Calculated properties

Task: estimate the r2SCAN+rVV10 result for VSbSe4 (C2/m).
Answer: computed Eg (monolayer) 0.50 eV, computed minimum vertical band gap of the free-standing layer 0.50 eV and computed energy gap of an isolated layer including spin–orbit effects 0.45 eV

Q: What does r2SCAN+rVV10 give for the (013) surface plane of ZnIn3AsTe4 (P1) (outermost layer InTe2, subsurface ZnIn2AsTe, from the bulk band edges)?
A: The VBM depth below vacuum is 5.45 eV.

Task: estimate the r²SCAN result for the (10-12) surface plane of Ca2MgO3 (P-3m1) (outermost layer Ca2MgO3, subsurface Ca2MgO3).
Answer: surface energy γ 0.77 J m⁻²

Q: What does r²SCAN give for the (10-11) surface of BaNi2Ga (R-3m) (ending in Ni over Ba)?
A: The electron work function is 2.79 eV.

Task: estimate the r²SCAN result for the (101) surface of Eu2BiS4 (Pnma) (ending in S over Bi and Eu).
Answer: surface energy γ 0.59 J m⁻²

Task: estimate the r2SCAN+rVV10 with HSE06 band edges result for sulfur on the mercury site (S_Hg) in Hg3CdS4 (Pmn21) (site 4b at 0.25 0.33 0.5) (remark: further charges may be stable).
Answer: transition level ε(+2/+1) measured from the VBM 0.30 eV, transition level ε(+2/+1) measured down from the CBM 0.59 eV, transition level ε(+1/0) measured from the VBM 0.56 eV and transition level ε(+1/0) measured down from the CBM 0.33 eV

Experimentally, Y2C (R-3m) has a work function of 2.9 eV (polycrystal, photoelectron spectroscopy).
Q: What does r2SCAN+rVV10 give for the (0001) surface plane of Y2C electride (R-3m) (outermost layer Y, subsurface C)?
A: The electron work function is 4.00 eV.

Q: What does HSE give for a complex of nitrogen replacing oxygen and chlorine replacing oxygen (N_O–Cl_O) in α-Al2O3 (R-3c)?
A: The complex binding energy for (Cl_O–N_O)^{+2} from Cl_O^{+1} + N_O^{+1} (energy cost of separating the pair) is 0.14 eV, the complex binding energy for (Cl_O–N_O)^{+1} from Cl_O^{+1} + N_O^{0} (energy cost of separating the pair) is 0.30 eV and the complex binding energy for (Cl_O–N_O)^{0} from Cl_O^{+1} + N_O^{-1} (energy cost of separating the pair) is 0.61 eV.

Task: estimate the r2SCAN+rVV10 with HSE06 band edges result for a selenium vacancy (V_Se) in As2Se2S (C2/m) (site 4i at 0.48 0 0.72) (remark: further charges may be stable).
Answer: zero-phonon line (ZPL) for hole capture at q = +1 0.69 eV, lattice relaxation energy for hole capture by the +1 charge state 0.53 eV, mean phonon energy of the q → q + 1 hole-capture transition with q = +1 11 meV, lower limit of the Huang-Rhys parameter for hole capture at q = +1 48.4 and ΔEb (classical, nonradiative hole capture, q = +1) 0.01 eV

Task: estimate the r²SCAN result for the (001) surface of TaCoGe (Pnma) (ending in Co over Ge).
Answer: mean of the two principal surface stresses (tension positive) 3.4 N/m

Task: estimate the r2SCAN+U result for the (011) surface plane of Fe(TeO3)F (P21/c) (outermost layer F, subsurface F and TeO).
Answer: Fe magnetic moment (topmost sites, within atomic spheres) 3.72 μ_B

Q: What does r2SCAN+rVV10 give for Cu2CrSe4 (P-42m)?
A: The electron affinity of an isolated layer is 4.83 eV, the overall nucleus-to-nucleus thickness of the 2D sheet is 2.78 Å, the layer strain upon isolation from the bulk is 0.2 %, the basal spacing of the crystal is 5.41 Å and the minimum interlayer atom–atom distance is 3.63 Å.

Q: What does PBE0 give for a complex of sodium replacing magnesium and nitrogen replacing oxygen (Na_Mg–N_O) in MgO (Fm-3m)?
A: The complex binding energy for (N_O–Na_Mg)^{+3} from N_O^{+3} + Na_Mg^{0} (energy cost of separating the pair) is 2.27 eV, the complex binding energy for (N_O–Na_Mg)^{0} from N_O^{+1} + Na_Mg^{-1} (energy cost of separating the pair) is 0.70 eV, the complex binding energy for (N_O–Na_Mg)^{-1} from N_O^{0} + Na_Mg^{-1} (energy cost of separating the pair) is 0.15 eV and the complex binding energy for (N_O–Na_Mg)^{-2} from N_O^{-1} + Na_Mg^{-1} (energy cost of separating the pair) is -0.92 eV.

Q: What does r²SCAN give for the (101) surface of Th2AlH4 (I4/mcm) (ending in H over Th)?
A: The mean of the two principal surface stresses (tension positive) is 0.5 N/m.

Q: What does r2SCAN+rVV10 give for the (101) surface plane of Cu2GaAlTe4 (I-4) (outermost layer Te, subsurface Ga, from the bulk band edges)?
A: The EA is 3.92 eV.

Task: estimate the r2SCAN+U result for the (11-20) surface plane of Rb2Nb6VCl18 (R-3) (outermost layer half a plane of Cl, subsurface 2 Cl, Cl, Nb, half a plane of Cl and NbCl).
Answer: V magnetic moment (topmost sites, within atomic spheres) 2.43 μ_B